Computed values

Q: What does r2SCAN meta-GGA give for TcO2 (space group P4_2/mnm, tetragonal)?
A: The maximum on-site magnetic moment is 1.58 μ_B, the Js is 0.00 T and the ferromagnetic stabilization energy relative to the lowest competing magnetic order is -222 meV per magnetic atom.

Task: estimate the r2SCAN meta-GGA result for Mn2Fe2O7 (space group Fd-3m, cubic).
Answer: maximum on-site magnetic moment 3.92 μ_B, Js 0.45 T and ferromagnetic stabilization energy relative to the lowest competing magnetic order -120 meV per magnetic atom

Task: estimate the r2SCAN meta-GGA result for Fe9BeAl17 (space group P4/mmm, tetragonal).
Answer: maximum on-site magnetic moment 1.12 μ_B, Js 0.01 T, absolute value of the spin polarization at EF 17 % and ferromagnetic stabilization energy relative to the lowest competing magnetic order -16 meV per magnetic atom

Q: What does r2SCAN meta-GGA give for Cu2HfO4 (space group R-3m, rhombohedral) (remark: the magnetic order is undecided)?
A: The maximum on-site magnetic moment is 0.14 μ_B, the Js is 0.06 T, the absolute value of the spin polarization at EF is 57 % and the ferromagnetic stabilization energy relative to the lowest competing magnetic order is 2 meV per magnetic atom.

Task: estimate the r2SCAN meta-GGA result for AgCd2(PO4)2 (space group I4cm).
Answer: maximum on-site magnetic moment 0.40 μ_B, Js 0.00 T and ferromagnetic stabilization energy relative to the lowest competing magnetic order -58 meV per magnetic atom

Q: What does r2SCAN+U give for Lu4Cu4O9 (space group P21/m)?
A: The maximum on-site magnetic moment is 0.62 μ_B, the Js is 0.00 T and the ferromagnetic stabilization energy relative to the lowest competing magnetic order is -35 meV per magnetic atom.

Task: estimate the r2SCAN+U result for CoRuBO5 (space group C2/c, monoclinic).
Answer: maximum on-site magnetic moment 2.55 μ_B, Js 0.00 T and ferromagnetic stabilization energy relative to the lowest competing magnetic order -102 meV per magnetic atom

Task: estimate the r2SCAN+U result for TiTcO4 (space group C2/m, monoclinic).
Answer: maximum on-site magnetic moment 1.32 μ_B, Js 0.00 T and ferromagnetic stabilization energy relative to the lowest competing magnetic order -196 meV per magnetic atom

Q: What does r2SCAN+U give for RbVO2 (space group Ima2, orthorhombic)?
A: The maximum on-site magnetic moment is 1.41 μ_B, the Js is 0.00 T and the ferromagnetic stabilization energy relative to the lowest competing magnetic order is -1 meV per magnetic atom.

Task: estimate the r2SCAN meta-GGA result for Gd4O5 (space group Immm, orthorhombic).
Answer: maximum on-site magnetic moment 6.90 μ_B, Js 0.00 T, absolute value of the spin polarization at EF 0.00 % and ferromagnetic stabilization energy relative to the lowest competing magnetic order -25 meV per magnetic atom

Q: What does r2SCAN meta-GGA give for CsRuO4(O2)Cl (space group P21)?
A: The maximum on-site magnetic moment is 0.57 μ_B, the Js is 0.00 T and the ferromagnetic stabilization energy relative to the lowest competing magnetic order is -7 meV per magnetic atom.

Measurements on ScCo2Sn (Fm-3m) find an ordered moment of 0.55 μB (for Co, magnetization at 5 K) and a saturation moment per atom of 0.255 μB (at 4.2 or 5 K).
Q: What does r2SCAN meta-GGA give for ScCo2Sn (space group Fm-3m)?
A: The maximum on-site magnetic moment is 1.31 μ_B, the Js is 0.00 T, the absolute value of the spin polarization at EF is 0.00 % and the ferromagnetic stabilization energy relative to the lowest competing magnetic order is -57 meV per magnetic atom.